Calculated properties

In experiments on Li3BO3 (P21/c), the volume is 8.74 Å³/atom (diffraction). When monoclinic Li3BO3 in P21/c is calculated with r2SCAN+rVV10, the volume is 8.5 Å³ per atom. When MgCd2S3 in Cmc21 is calculated with HSE06, of the electrons alone, at long wavelengths, the birefringence is 0.017 and the refractive index is 2.139. We ran r2SCAN+rVV10 on the (1 1 3) face of tetragonal ordered InSb0.5As0.5 in P-4m2 and found that its surface energy is 0.68 J/m². When SrMg2P2 in P-3m1 is calculated with HSE06, the calculated band gap is 2.11 eV. When rhombohedral Zn3BeS4 in R3m is calculated with derived from AMSET without the carriers' screening of phonons (r2SCAN's bands fitted to HSE06's, with spin-orbit coupling), and from the phonons' Boltzmann equation (r2SCAN+rVV10), the peak figure of merit with electrons at 600 K for the lattice scaled from 300 K is 0.068. When orthorhombic Zr3Ag4Zn2 in Cccm is calculated with r2SCAN+rVV10, harmonic, the lowest phonon among the waves that double the cell (negative if imaginary) by r2SCAN is 46 cm⁻¹, the highest phonon at Γ without the LO shift by r2SCAN is 237 cm⁻¹, the lowest optical phonon at Γ (negative if imaginary) by r2SCAN is 70 cm⁻¹, the mean phonon frequency by r2SCAN is 139 cm⁻¹, the zero-point energy by r2SCAN is 25.9 meV per atom and the ratio of the lowest phonon gap's upper edge to its lower (1 if there is no gap) by r2SCAN is 1. When Sn8Te7S in R3m is calculated with r2SCAN+rVV10, the formation energy is -0.29 eV per atom. When rhombohedral BiSbSeBr in R-3m is calculated with r2SCAN, the formation energy is -0.46 eV per atom. We ran r2SCAN on monoclinic CsAu2In2 in C2/m and found that its phonon-limited resistivity at 300 K is 38.7 μΩ cm. When the (110) surface of AgCd in Pm-3m is calculated with r2SCAN, the surface energy is 0.84 J/m². We ran an optimally tuned hybrid (PBE-based) on monoclinic RbSb5S8 in Cm and found that its tuned share of exact exchange at short range is 22.5 % and its spread of the Wannier function that it's tuned on is 2.17 Å². When trigonal ZrS2 in P-3m1 is calculated with r2SCAN, the electron-phonon coupling λ with 0.1 holes per atom in r2SCAN is 0.26, the logarithmic mean energy of the phonons that couple with 0.1 holes per atom in r2SCAN is 13.0 meV, the superconducting temperature by anisotropic theory with 0.1 holes per atom in r2SCAN is 0.0 K and the superconducting temperature with 0.1 holes per atom in r2SCAN is 0.0 K.